Simulation summary

HSE06 run on AgIn3Sb2Te2 [P-4m2] finished: average volume per atom = 34.7 Å^3/atom
r2SCAN run on orthorhombic Rb₂Zn₃SiAs₄ (101) surface [#21] finished: adsorption energy of intact H₂ (r²SCAN) = -0.07 eV
r²SCAN+rVV10 run on tetragonal In₃GaP₄ [#121] finished: net magnetization = 0.00 Bohr magnetons per atom
r2SCAN run on Hf3Nb3N [Fd-3m] finished: net magnetization = 0.00 Bohr magnetons per atom
r²SCAN+rVV10 run on monoclinic Y₄Mg₃Co₂ [#10] finished: compression modulus = 48 GPa
r2SCAN run on cubic Ni₂ZnSb (331) surface [#225], non-spin-polarized finished: E_surf = 0.86 J/m^2
r²SCAN+rVV10 run on rhombohedral BaCa₂(AsO₄)₂ [#148] finished: modulus of rigidity = 42 GPa, modulus of elasticity in tension = 110 GPa
PBEsol run on hexagonal CaAg₂Al₃ [#191] finished: theoretical density = 4.93 g/cm^3, energy relative to the most stable decomposition products = -27 meV per atom, electronic density of states at the Fermi level N(EF) = 0.27 per eV per atom
an optimally tuned hybrid (PBE-based) run on monoclinic Ag₂TiO₃ [#15] finished: tuned short-range Fock exchange fraction α = 38.0 %, spread of the Wannier function used for tuning = 0.74 Å²
r2SCAN run on hexagonal Hf₉W₄Co (10-10) surface [#194] finished: hydrogen adsorption energy calculated with the r²SCAN functional = -1.34 eV
r²SCAN+rVV10 run on cubic Sc₃AsTe₃ [#214] finished: E_f = -1.47 eV per atom
LDA run on tetragonal Ti₄ZnGe₇ (116) surface [#119] finished: E_surf = 1.52 J/m^2
HSEsol run on triclinic Cu₂ZnSnSe₃S [#1] finished: E_f = -0.54 eV per atom
r2SCAN run on ullmannite-type IrSbSe, He interstitial defect finished: change in total magnetic moment of the cell on adding one He atom = 0.00 μ_B
r²SCAN+rVV10 run on LaTe3 [Cmcm] finished: theoretical density = 6.67 g/cm^3, energy relative to the most stable decomposition products = -13 meV per atom, cohesive energy Ec = 4.16 eV per atom, electronic density of states at the Fermi level N(EF) = 0.20 per eV per atom; vs experimental value: density = 6.88 g/cm³ (orthorhombic (pseudotetragonal))
r2SCAN run on orthorhombic MgCoGe₂ [#63] finished: modulus of rigidity = 61 GPa, modulus of elasticity in tension = 153 GPa
r2SCAN run on Sr2Ga2O5 [Pbca] finished: compression modulus = 71 GPa
HSE06+D3 run on Ag2Ga2Se3S [C2] finished: average volume per atom = 23.1 Å^3/atom
r2SCAN run on tetragonal Pd₈Al₂₁ [#88] finished: net magnetization = 0.00 Bohr magnetons per atom
the study of a defect (r²SCAN, against HSE06's band edges) run on orthorhombic Zn₂TaN₃ [#36], Ni interstitial defect finished: defect formation energy E_f (EF at midgap, most favorable chemical potentials) = 3.34 eV, ΔEf of the interstitial (EF at mid-gap, μ of the pure element) = 2.24 eV
r²SCAN+rVV10 run on tetragonal Y₅AsTe₄ [#139] finished: net magnetization = 0.00 Bohr magnetons per atom
r2SCAN run on orthorhombic Co₅Al₆ (123) surface [#71] finished: WF = 4.76 eV
band alignment in G0W0 (on r²SCAN's bands) run on AlAsO4 [I-4], (100) surface finished: G0W0 ionization potential = 12.67 eV, E_vac − E_CBM (G_0W_0) = 4.18 eV
r2SCAN run on cubic V₂WOs (210) surface [#225] finished: WF = 4.27 eV
r2SCAN run on tetragonal BaCaO₂ [#141] finished: average volume per atom = 17.6 Å^3/atom
r²SCAN+U run on monoclinic KLaCr₂O₈ [#14] finished: average volume per atom = 15.0 Å^3/atom; vs experimental value: volume = 15.01 Å³/atom (diffraction)
r2SCAN run on trigonal ScHf₂N₃ (10-12) surface [#164] finished: adsorption energy of intact H₂O (r²SCAN) = -0.69 eV
r2SCAN run on chalcopyrite MgSnAs₂ (110) surface finished: ionization potential (IP) = 5.43 eV
HSE06 run on Ga7AlP8 [F-43m] finished: calculated band gap in the presence of spin-orbit coupling = 2.24 eV, theoretical density = 3.88 g/cm^3, energy relative to the most stable decomposition products = 3 meV per atom
r²SCAN+rVV10 run on Te2SeO7 [Pmn21] finished: net magnetization = 0.00 Bohr magnetons per atom
HSEsol run on tetragonal In₂GeS [#122] finished: E_f = -0.28 eV per atom
r2SCAN run on tetragonal ZrNi₄Ge₂ (301) surface [#136], non-spin-polarized finished: WF = 4.44 eV